Computed values

PBEsol run on L10 MnAl, (110) in-plane biaxial strain of -0.8% finished: net spin moment = 1.13 μB/atom
PBEsol run on Fr2Cs3HBr4 in Cm (remark: doubtful) finished: directional harmonic mean hole mass ⟨1/mh*⟩⁻¹ = 2.363 mₑ
LDA run on N3 Nb1 Ti1 Zr1 in Imm2, #44 (remark: doubtful: it includes the strain energy of another functional's geometry) finished: formation energy per atom = -1.91 eV atom⁻¹
PBEsol run on KInP2S6 in Imm2 finished: cell volume per atom = 24.0 Å³/atom
r2SCAN+D3(BJ) run on Al2 Ca1 Se6 Zn2 in P1, #1 (remark: doubtful: it includes the strain energy of another functional's geometry) finished: formation energy per atom = -1.09 eV atom⁻¹
OFR2 run on Ga3 Ge2 Sc3 Zn1 in P-62m, #189 finished: N(E) within ~0.2 eV of EF = 0.429 states/eV per atom
PBEsol run on As2 In1 N2 Sc3 in P3m1, #156 finished: formation energy per atom = -0.71 eV atom⁻¹
PBEsol run on Cd1 Ge1 S4 Zn1 in I-4, #82 finished: directional harmonic mean hole mass ⟨1/mh*⟩⁻¹ = 0.433 mₑ, modulus of rigidity (Hill average) = 23.94 GPa, modulus of elasticity (Hill average) = 60.04 GPa, single-crystal elastic constant C11 = 61.97 GPa, single-crystal elastic constant C12 = 33.10 GPa
r2SCAN+rVV10 run on Ge1 Se3 Sn1 in P2_1/c, #14 finished: cell length a = 7.491 angstrom, lattice parameter b = 10.44 angstrom, c-axis length = 7.273 angstrom, mass density = 5.178 g/cm^3, mean distance to the closest neighbouring atom = 2.442 angstrom, conventional-cell β = 105.0 °
TASK run on PtNi in R-3m finished: N(E) within ~0.2 eV of EF = 1.134 states/eV per atom, average Fermi velocity = 3.923 10⁵ m/s, electron spin polarization in an energy window around EF = -71.18 %, maximum atom-resolved spin moment = 0.938 μB; vs experimental value: Ni0.5Pt0.5 (alloy, Fm-3m): ordered moment = 0.28 μB (for Ni, magnetic diffuse neutron scattering)
r²SCAN run on cubic Sr2Si in Fm-3m, #225, (001) in-plane biaxial strain of +1.6% finished: elastic strain energy = 4.256 meV per atom, mean in-plane normal stress in the tension-positive convention = 1.197 GPa
r²SCAN run on Hg1 S2 Te4 Zn5 in P3m1, #156 (remark: doubtful: the gap is so narrow that the bands may be inverted) finished: me* = 0.09 mₑ
SevenNet-l3i5 (machine-learned potential) run on K1 La2 O6 Ru1 in C2/m, #12 (remark: not the ground state) finished: cell volume per atom = 15.6 Å³/atom
MS2 run on Cs1 Ga1 H1 P1 in P3m1, #156 finished: cell volume per atom = 23.3 Å³/atom
optB88-vdW run on Ag2 O3 in Fdd2, #43, (100) in-plane biaxial strain of -1% (remark: doubtful: it relaxed to a cell whose proportions differ from the given one's by over 8%) finished: elastic strain energy = 1.242 meV per atom, mean in-plane normal stress in the tension-positive convention = -1.571 GPa
PBEsol run on Ag2 Cd1 S1 Se3 Sn1 in Pm, #6 finished: cell volume per atom = 26.4 Å³/atom